According to DFT (PBEsol), NbSF2 (space group P4/mmm) (-4.5% biaxial strain in the (001) plane) (remark: without LO-TO splitting) has a highest zone-center phonon of 724 cm-1.

At the DFT (PBE) level, Sc2YN3 (space group Immm) (on the lattice of Sc2InN3) (remark: without LO-TO splitting) shows a highest zone-center phonon of 562 cm-1.

According to PET-OMat-S (machine-learned potential), MnRuPd2 (space group Pmmm) (remark: not the ground state; without LO-TO splitting) has a highest zone-center phonon of 206 cm-1.

According to PET-OMat-S (machine-learned potential), CuAu-ordered Ga2PAs (remark: without LO-TO splitting) has a highest zone-center phonon of 332 cm-1.

According to PBE+D3(BJ), demicheleite-(Cl) (bismuth sulfochloride) (+3% biaxial strain in the (001) plane, other dimensions held) (remark: without LO-TO splitting) has a highest zone-center phonon of 288 cm-1.

According to PET-OMat-S (machine-learned potential), MoCSi (space group I4mm) (+1.6% biaxial strain in the (001) plane, other dimensions held) (remark: without LO-TO splitting) has a highest zone-center phonon of 468 cm-1.

At the Stillinger-Weber (force field) level, Zn2SSe (space group P63mc) (+3% biaxial strain in the (0001) plane) (remark: without LO-TO splitting) shows a highest zone-center phonon of 430 cm-1.

According to DFT (r2SCAN), a sheet of PtTe (remark: without LO-TO splitting) has a highest zone-center phonon of 170 cm-1.

According to rVV10, GeHfN2 (space group R-3m) (remark: without LO-TO splitting) has a highest zone-center phonon of 553 cm-1.

At the DFT (PBE) level, sapphire (aluminum oxide) (at 15 GPa) (remark: without LO-TO splitting) shows a highest zone-center phonon of 782 cm-1. As measured, Al2O3 (corundum, R-3c) at ambient pressure has a highest zone-centre phonon of 751 cm⁻¹ (ceramic, Raman backscattering).

According to PET-OMat-S (machine-learned potential), TiSiC2 (space group P3m1) (+2% biaxial strain in the (0001) plane) (remark: without LO-TO splitting) has a highest zone-center phonon of 717 cm-1.

According to CHGNet 0.3.0 (machine-learned potential), RhPt2 (space group P-3m1) (remark: without LO-TO splitting) has a highest zone-center phonon of 153 cm-1.